Computed values

elemental ruthenium, thin film exposing the (111) face, approx. thickness 13 Å, Pd instead of the outermost Ru
functional: LDA
mean distance to the nearest neighbour: 2.598 Å
height between the outermost atoms: 10.88 Å
distance from a replaced site to the nearest atom of the rest of the film: 2.716 Å

SnSi4C3Ge2 (R3m)
functional: SevenNet-0 (machine-learned potential)
remark: without LO-TO splitting
highest zone-center phonon: 796 cm-1

monoclinic ordered Ge2.5Si1.5C (Cm)
functional: PET-MAD-S 1.6 (machine-learned potential)
formation energy: 0.33 eV/atom

HfNbCN (R3m), neutral O interstitial, 28-atom cell
functional: r²SCAN
largest shift of a host atom: 0.312 Å

trigonal In2GaAlP4 (P3m1), lead substituting for gallium (Pb_Ga), 1/4 substitution
functional: HSE03
remark: doubtful: the step to a band edge, which was taken from another method's bands, may not hold here
calculated gap between filled and empty levels: 0.000 eV

B4C2TeSe, sheet
functional: GGA-PBEsol
remark: doubtful: the cell and its end members may not have kept one structure
energy of mixing from B2CTe and B2CSe as such sheets: -0.522 meV/atom

monoclinic TiCrTe4 (C2/m), atomically thin sheet, 2-layer stack
functional: LDA
remark: doubtful
spin polarisation near the Fermi level: 32.02 %

AlGaP2 (P-4m2)
functional: PBE0
remark: doubtful: it includes the strain energy of another functional's geometry
energy of mixing from AlP and GaP in the F-43m structure: 2.516 meV/atom

cubic Si7C (P-43m)
functional: Tersoff (force field)
shear modulus (Hill average): 70.69 GPa
Young's modulus (Hill average): 177.8 GPa
energy of mixing from C and Si in the Fd-3m structure: -33.45 meV/atom
Poisson's ratio (Hill average): 0.257
Vickers hardness (empirical estimate): 10.68 GPa
longitudinal speed of sound in a polycrystal: 9.191 km/s

(11-20)-oriented rhombohedral ScCdInO4 surface (R3m), film thickness 5.1 Å
functional: LDA
mean distance to the nearest neighbour: 2.019 Å
distance between the film's outermost nuclei: 3.749 Å
shortest distance between two atoms: 1.871 Å

(0 0 1)-oriented alpha-cristobalite silicon(IV) oxide surface, film thickness 5.3 Å
functional: r²SCAN
ionization potential: 7.91 eV
experimental value: SiO2 (amorphous): ionisation energy 9.4 eV

ilmenite lithium metaniobate
functional: PW91
volume: 11.4 Å³/atom
experimental value: volume 11.26 Å³/atom (diffraction)

zinc blende aluminum monophosphide
functional: r²SCAN
volume: 20.6 Å³/atom

orthorhombic HfZr2CN2 (Cmcm)
functional: PET-MAD-S 1.6 (machine-learned potential)
bulk modulus: 206 GPa

Hf2GaSi (Pmn21), (100) surface, 7.4 Å film
functional: GGA-PBEsol
surface energy: 2.12 J/m2

tetragonal ordered Mg0.5Zn0.5F2 (I41md)
functional: LDA
remark: doubtful: it includes the strain energy of another functional's geometry
energy of mixing from MgF2 and ZnF2 in the P42/mnm structure: 1.697 meV/atom

(0 1 0)-oriented monoclinic InGaS3 surface (Cm), film thickness 3.8 Å
functional: GGA-PBE
surface energy: 0.21 J/m2

tetragonal ZrSnTe (P4/nmm), hafnium substituting for zirconium (Hf_Zr), 1/8 substitution
functional: GGA-PBE
lattice constant a: 4.106 Å
lattice constant c: 8.782 Å
mean distance from the doped site to its 9 nearest neighbours: 3.083 Å
change in volume per atom: -0.161 %

SnGeSSe (P21/m), sheet, 1 layer
functional: rev-vdW-DF2
ionization potential: 5.00 eV

monoclinic ordered Ge0.125Si0.875 (C2/m), neutral germanium-on-silicon antisite defect (Ge_Si) (site 1 of 7), 32-atom host supercell
functional: HSE
calculated widest gap near the Fermi level: 1.210 eV
calculated gap between filled and empty levels: 1.210 eV

HfReS2Se2 (P-6m2), As substituting for S, 1 in 8
functional: LDA
density of states within about 0.4 eV of the Fermi level: 0.422 states/eV per atom

KO3Cl phase II (R3m), barium substituting for potassium (Ba_K), 1/7 substitution
functional: revPBE
largest spin moment on one atom: 0.046 μB

monoclinic ordered Sc0.5In0.5N (C2/m), carbon substituting for nitrogen (C_N) (next to 2 In and 4 Sc), 1/16 substitution
functional: vdW-DF-cx
remark: doubtful: the moment doesn't fit the electron count, so bands are partly filled on this k-mesh
calculated widest gap near the Fermi level: 1.153 eV
calculated gap between filled and empty levels: 0.000 eV

Ga2Al2N3P (P3m1), S substituting for P, 1 in 4
functional: PBE+D3(BJ)
density of states within about 0.4 eV of the Fermi level: 0.102 states/eV per atom